Calculated properties

## Ga2AlAs3 in P3m1
RPBE results
GH: 39.42 GPa
Young's modulus E in the Hill approximation: 96.76 GPa
elastic constant C11: 117.9 GPa
elastic constant C12: 33.13 GPa
elastic constant C13: 26.22 GPa

## PdNi2 in I4/mmm, spin-polarized, FM
SCAN results
density of states N(E) averaged over approximately EF ± 0.4 eV: 1.011 states/eV per atom
spin polarization ratio near the Fermi energy: -69.26 %
largest atomic spin magnetic moment: 0.954 μB

## TaS2, sheet
r2SCAN results
average in-plane Young's modulus of the sheet: 94.06 N/m

## rock-salt ScP in Fm-3m
LDA results
density of states N(E) averaged over approximately EF ± 0.2 eV: 0.131 states/eV per atom
GH: 71.03 GPa
Young's modulus E in the Hill approximation: 175.6 GPa
elastic constant C11: 258.7 GPa
elastic constant C12: 36.92 GPa
elastic constant C44: 52.31 GPa

## Cd2ZnSeTe2 in Imm2, +2% biaxial strain in the (100) plane
r2SCAN results
distance from Se to its farthest first-shell neighbor: 2.712 angstrom
εzz (z normal to the (100) plane): -1.666 %

## ZnSnF6 in Pm, -4.5% biaxial strain in the (100) plane, other dimensions held
PBE results
average in-plane normal stress (+ tensile, − compressive): -6.433 GPa

## rutile-type MnF2
PBE results
speed of sound (shear waves, polycrystal): 2.663 km s⁻¹
Debye temperature derived from elastic moduli: 374.7 K
observed: transverse speed of sound = 2.76 km/s (rutile, polycrystal), Debye temperature = 392.4 K (rutile, 293 K, from elastic constants, Hill average of single-crystal constants, pulse ultrasonic)

## In3GaAl2N6 in P3m1, (10-10) biaxial strain, ε = +0.5%
r2SCAN results
energy relative to the unstrained structure: 0.514 meV atom⁻¹
average in-plane normal stress (+ tensile, − compressive): 1.540 GPa

## Na2NiTiO4 in P2/m, +1.5% biaxial strain in (100), no Poisson relaxation
HSE06 results
theoretical bandgap: 2.99 eV

## HgTiPt2 in Fm-3m
MACE-MPA-0 (machine-learned potential) results
elastic constant C11: 108.0 GPa
elastic constant C12: 186.3 GPa
elastic constant C44: 22.93 GPa

## α-SnO in P4/nmm
LDA results
formation enthalpy: -1.39 eV per atom
observed: formation enthalpy = -285.8 kJ/mol, or -1.481 eV/atom (298 K, Barin thermochemical tables)

## delta-MoN in P6_3mc, (0001) biaxial strain, ε = -2%
PET-OMAD-S (machine-learned potential) results
energy relative to the unstrained structure: 13.64 meV atom⁻¹
average in-plane normal stress (+ tensile, − compressive): -11.42 GPa

## AuFeF4 in I4/mcm
r2SCAN results
theoretical k-mesh bandgap (can be wider than the actual bandgap, values under 0.1 eV given as 0): 0.56 eV

## Sr2CaTi2O7 in I4mm, uniaxial strain ε = +1.5% along [001]
MACE-MPA-0 (machine-learned potential) results
energy relative to the unstrained structure: 1.747 meV atom⁻¹
stress along the uniaxial loading direction (positive for tension): 2.846 GPa

## cubic perovskite BaTiO3
PBEsol results
GH: 116.7 GPa
Young's modulus E in the Hill approximation: 287.9 GPa
ΔE relative to Amm2: 4.16 meV atom⁻¹
Poisson's ratio (Hill): 0.234
aggregate compressional wave velocity VP: 7.367 km s⁻¹
observed: Young's modulus = 120 GPa (cubic, ceramic, above Tc); BaTiO3 (P4mm): Poisson's ratio = 0.31 (ceramic, density 5.5 g/cm3), longitudinal speed of sound = 5.5 km/s; BaTiO3 (tetragonal, P4mm): shear modulus = 67 GPa (polycrystal, 293 K, isotropic average from single-crystal data)

## Al2Ga4P3As3 in P1, uniaxial strain ε = -2% along [010]
PBEsol results
harmonic average of the effective mass of holes over crystal directions: 0.196 m_0
energy relative to the unstrained structure: 3.272 meV atom⁻¹
stress along the uniaxial loading direction (positive for tension): -2.417 GPa